Simulation summary

## calcite-type ZnCO3, under 10 GPa pressure
optB88-vdW results
calculated smallest direct gap: 4.769 eV

## ordered Hf1.5Ti1.5C2 in #156, under 4 GPa pressure
r²SCAN results
density of states within about 0.2 eV of the Fermi level: 0.368 states/eV per atom

## InNiAu2 in #47
PET-OMat-S (machine-learned potential) results
shear modulus (Hill average): 28.58 GPa
Young's modulus (Hill average): 79.72 GPa
Poisson's ratio (Hill average): 0.395
longitudinal speed of sound in a polycrystal: 3.433 km/s
transverse speed of sound in a polycrystal: 1.431 km/s
elastic Debye temperature: 187.9 K

## Ni4V4GeSi3 in #6
PBEsol results
density of states within about 0.4 eV of the Fermi level: 0.814 states/eV per atom

## Al4Sb3P in Amm2, Ima2 order
PBE results
remark: doubtful: it includes the strain energy of another functional's geometry
formation energy: -0.23 eV/atom

## AlB3N4 in #12, under biaxial strain of +1% in the (001) plane, other dimensions fixed
rVV10 results
mean distance to the nearest neighbour: 1.509 Å
shortest distance from N to its first shell of neighbours: 1.452 Å
longest distance from N to its first shell of neighbours: 1.579 Å

## Ni3Si in Pm-3m
PBE results
bulk modulus: 212 GPa

## SnWNi2 in #225
PBEsol results
density: 12.58 g/cm³
mean distance to the nearest neighbour: 2.621 Å
lattice constant a: 6.053 Å
mean distance from the W site to its 8 nearest neighbours: 2.621 Å

## CaCdPb in P-62m, -1% uniaxial strain along [1-100]
PBEsol results
volume: 26.7 Å³/atom

## ordered Ge0.75Si0.25 in #8
GFN1-xTB (tight binding) results
volume: 23.7 Å³/atom

## GeZrO3 in #38
PBEsol results
volume: 14.0 Å³/atom

## AlMoB MAB phase in #63, under 5 GPa pressure
PBEsol results
volume: 11.2 Å³/atom
experiment: AlMoB (Cmcm) at ambient pressure: volume = 11.61 Å³/atom (diffraction)

## ordered Ga0.5Al1.5O3 in #146, under biaxial strain of +1.5% in the (0001) plane, other dimensions fixed
PBEsol results
calculated smallest direct gap: 4.785 eV
experiment: Ga0.5Al1.5O3 (alloy, R-3c): band gap = 7.88 eV (film, XPS energy-loss onset)

## SnGeO4 in P-421m
PBEsol results
volume: 10.8 Å³/atom

## beta-Zr in #229
LDA (VWN) results
calculated band gap: 0.00 eV
experiment: band gap = 0 eV (β (bcc), metallic, no gap)

## ordered Hf0.25Zr0.75O2 in #115
GW (G0W0 from PBEsol) results
calculated smallest direct gap: 5.781 eV

## ordered W0.5Mo0.5S2, 2D form, biaxially strained in plane by +2%
HSE06@PBE results
ionization potential: 5.90 eV

## MoWO5 in #38, +3.6% (001) biaxial strain
r²SCAN results
longest distance from O to its first shell of neighbours: 2.503 Å
strain normal to the (001) plane: -1.894 %

## Ni2Ge in #194
PBEsol results
density of states within about 0.2 eV of the Fermi level: 0.608 states/eV per atom

## Ni2Sc in #227
PBE results
density of states within about 0.2 eV of the Fermi level: 0.778 states/eV per atom

## MoW3Se5Te3 in #156
LAK results
calculated band gap: 0.55 eV

## TiO2 in #137, in the HfO2 lattice
PBEsol results
electron effective mass: 0.68 m_e
experiment: unstrained TiO2 (anatase, I41/amd): electron mass = 1 m_e (approximate)

## Sn3MgO4 in #99
r2SCAN+D3(BJ) results
calculated band gap: 1.12 eV

## Mo2SeTe3, sheet, -0.5% uniaxial strain in its plane, at right angles to a shortest lattice vector
r²SCAN results
remark: doubtful
ionization potential: 4.91 eV

## SrCdF2I2 in #166
PET-MAD-S 1.6+D3(BJ) (machine-learned potential) results
formation energy: -2.51 eV/atom

## In2BAs3 in P3m1
PBEsol results
density of states within about 0.2 eV of the Fermi level: 0.067 states/eV per atom

## rock-salt NbC in Fm-3m, on the lattice of NbN
PBEsol results
density of states within about 0.2 eV of the Fermi level: 0.340 states/eV per atom

## FeNi in #166, -0.5% axial strain in the [0001] direction
PBEsol results
lattice constant a: 2.475 Å
lattice constant c: 12.15 Å
density: 8.855 g/cm³
mean distance to the nearest neighbour: 2.475 Å
shortest distance from Fe to its first shell of neighbours: 2.475 Å
longest distance from Fe to its first shell of neighbours: 2.478 Å
experiment: unstrained FeNi (tetrataenite, P4/mmm): density = 8.28 g/cm³

## cubic AlCs3F6 in #225, +1% axial strain in the [110] direction
PBEsol results
lowest optical phonon at the zone centre (negative if imaginary): -49.30 cm⁻¹
mean electronic relative permittivity: 2.331
long-wavelength refractive index (mean over directions): 1.527

## 15R-SiC in R3m
LDA results
formation energy: -0.28 eV/atom
experiment: formation enthalpy = -65.6 kJ/mol (15R, 298 K)

## ordered InSb0.75P0.25 in #215, +1.5% axial strain in the [110] direction
AM05 results
volume: 32.6 Å³/atom

## ordered Mg0.25Zn0.75S in #215, -1.5% (111) biaxial strain
PET-MAD-S 1.6 (machine-learned potential) results
volume: 19.9 Å³/atom